Simulation summary

Formula & Symmetry & Functional & Volume [Å³/atom] & experimental value \\
\hline
strontium yttrium scandium telluride (SrYScTe4) & #62 & r2SCAN+rVV10 & 32.4 & - \\
Sr2InF7 & P21/c & r2SCAN meta-GGA & 13.9 & volume 13.81 Å³/atom (diffraction) \\